First-principles data

HSE06 hybrid DFT predicts that AgCl4Sc [P2/c] has a calculated band-gap energy of 3.86 eV.
r2SCAN meta-GGA gives fluorite-type vanadium dihydride (no spin) a calculated band-gap energy of 0.00 eV.
HSE06 hybrid DFT gives Hf2N2Se [P63/mmc] a calculated band-gap energy of 1.47 eV.
r2SCAN meta-GGA predicts that CaGe2Rh [Cmcm] has a calculated band-gap energy of 0.00 eV.
HSE06 hybrid DFT gives CaO4Sb2 [C2/m] a calculated band-gap energy of 3.67 eV.
r2SCAN meta-GGA predicts that B4CaMg5 [P-6m2] has a calculated band-gap energy of 0.00 eV.
DD-r²SCANH with spin-orbit coupling gives Cs2HfCl6 [P-3m1] a calculated band-gap energy of 7.45 eV. As measured, Cs2HfCl6 (Fm-3m) has an optical gap of 5.6 eV (powder, photoluminescence excitation maximum of the intrinsic 375 nm emission).
r²SCAN+rVV10 predicts that Br5Ca2PSn [P3m1] has a calculated band-gap energy of 1.72 eV.
HSE06 hybrid DFT predicts that F2Nb2O6Zr [Cm] has a calculated band-gap energy of 3.33 eV.
HSE06+D3 gives rock-salt cadmium sulfide [Fm-3m] a calculated band-gap energy of 1.25 eV. Measurements on CdS (hexagonal, P63mc) find a band gap of 2.42 eV.
HSE06 hybrid DFT predicts that AuCs2CuS4 [Amm2] has a calculated band-gap energy of 1.68 eV.
HSE06 hybrid DFT gives NaRuO4 (sodium perruthenate) [I41/a] a calculated band-gap energy of 1.40 eV.
r2SCAN meta-GGA predicts that LiMgBO3 (lithium magnesium borate) [P213] has a calculated band-gap energy of 5.78 eV.
HSE06 hybrid DFT predicts that Ag2Te4ThTl2 [C2/m] has a calculated band-gap energy of 1.34 eV.
TASK predicts that I2OSr [R3m] has a calculated band-gap energy of 1.95 eV.
HSE06 hybrid DFT predicts that PbFCl-type CaBrF [P4/nmm] has a calculated band-gap energy of 6.49 eV.
HSE06 hybrid DFT gives Br6Li2Ti [P-31m] a calculated band-gap energy of 2.59 eV.
r2SCAN meta-GGA gives GaGeY [P3m1] a calculated band-gap energy of 0.00 eV.
r2SCAN meta-GGA predicts that HNaO4Rh2 [P21/m] has a calculated band-gap energy of 1.60 eV.
HSE06 hybrid DFT gives CdK4Pb2Zn [C2/m] a calculated band-gap energy of 0.33 eV.
DD-r²SCANH with spin-orbit coupling gives rhombohedral barium titanate a calculated band-gap energy of 4.47 eV. Experiment gives BaTiO3 (tetragonal perovskite) a band gap of 3.2 eV (approximate value).
HSE06 hybrid DFT gives Sn2SiN4 [Fd-3m] a calculated band-gap energy of 2.93 eV.
HSE06 hybrid DFT predicts that Br2H2Hf [P-3m1] has a calculated band-gap energy of 1.80 eV.
r2SCAN meta-GGA predicts that L12 Au3Pd has a calculated band-gap energy of 0.00 eV.